First-principles data

## C40 tantalum digermanide(0001) slab, 9.1 Å film
CHGNet 0.3.0 (machine-learned potential) results
surface energy: 0.74 J/m2

## Ba2BiSbO6 (space group P4/mmm)
MACE-MPA-0 (machine-learned potential) results
volume: 16.6 Å³/atom
measured: Ba2BiSbO6 (R-3): volume 15.66 Å³/atom (diffraction)

## Heusler Co2MnSi(110) slab, 5.9 Å film
DFT (r2SCAN) results
remark: doubtful
work function: 4.64 eV

## SnGeSb2Te5 (space group Cm)
DFT (PBE) results
remark: doubtful: it includes the strain energy of another functional's geometry
formation energy: -0.10 eV/atom

## K4BrCl3 (space group Pm-3m)
DFT (r2SCAN) results
highest zone-centre vibration of the computed cell: 157.6 cm⁻¹
energy of mixing from KCl and KBr in the Fm-3m structure: 7.914 meV/atom

## palladium silicide (space group Pnma), Au atom occupying a Pd lattice site (Au_Pd) (4-fold site), 1 in 16
SevenNet-l3i5 (machine-learned potential) results
substitution energy: 1.26 eV

## Li9PN2 (space group R-3m)
DFT (LDA) results
calculated band gap: 0.97 eV

## ordered Ga0.25Sc0.5Al0.25N (space group Pm)
LAK results
remark: doubtful: it includes the strain energy of another functional's geometry
energy of mixing from GaAl3N4 and GaSc3N4 in the Pm structure: 61.25 meV/atom

## MoGeSi(001) slab (space group Cmcm), 7.0 Å film
DFT (PBE) results
density of states within about 0.2 eV of the Fermi level: 0.723 states/eV per atom

## Na3Ag3O2I2 (space group P-4m2)
DFT (PBEsol) results
calculated widest gap near the Fermi level: 0.444 eV
calculated gap between filled and empty levels: 0.444 eV

## ordered Ga0.5Al0.5(010) slab (space group Cm), 7.4 Å film
DFT (PBEsol) results
surface energy: 0.86 J/m2

## MoVS4 (space group P-6m2), Bi atom occupying a Mo lattice site (Bi_Mo), 1 in 4
PBE+D3(BJ) results
substitution energy: 6.25 eV

## NbW2S4Se2 (space group Cm)
PBE+D3(BJ) results
mean spacing of the layers: 6.015 Å

## PbGe (space group P3m1), (11-20) surface, 7.8 Å film
AM05 results
density of states within about 0.2 eV of the Fermi level: 0.411 states/eV per atom

## ordered Mg0.5Zn0.5O (space group Pmc21), Ga atom occupying a Zn lattice site (Ga_Zn), 25% Ga
DFT (r2SCAN) results
lattice constant a: 3.284 Å
lattice constant b: 5.635 Å
lattice constant c: 5.200 Å
mean distance from the doped site to its 4 nearest neighbours: 1.905 Å
change in volume per atom: 1.898 %

## KSbP2S7 (space group C2), neutral P vacancy (V_P), 33-atom cell, from the pure elements
DFT (PBE) results
formation energy: 1.94 eV

## ScInO3 (space group R32)
DFT (PBE) results
volume: 12.7 Å³/atom

## Fe2NiO3 (space group I4/mmm), (001) surface, 6.5 Å film
DFT (PBE) results
surface energy: 0.34 J/m2

## L21 LuAu2In(110) slab, 7.4 Å film
DFT (PBE) results
surface energy: 0.87 J/m2

## ordered In0.25Ga0.75As (space group P-4m2), neutral In interstitial (In_i), 32-atom cell, from the pure elements
DFT (LDA) results
formation energy: 2.97 eV

## Hg3ZnSe2Te2 (space group Pm)
DFT (PBEsol) results
lattice constant a: 7.614 Å
lattice constant b: 4.380 Å
lattice constant c: 7.648 Å
density: 7.466 g/cm³
mean distance to the nearest neighbour: 2.628 Å
β of the conventional cell: 109.6 °

## indium(001) slab (space group I4/mmm), 8.6 Å film
DFT (PBEsol) results
work function: 4.06 eV
measured: In (I4/mmm): work function 4.1 eV (approximate)

## HfSSe (space group P3m1), neutral S vacancy (V_S), under +1% of biaxial strain in the (0001) plane, 27-atom cell, from the pure elements
PET-MAD-S 1.6+D3(BJ) (machine-learned potential) results
formation energy: 4.03 eV

## Sn3SiGe4 (space group P-43m)
RPBE results
density of states within about 0.4 eV of the Fermi level: 0.046 states/eV per atom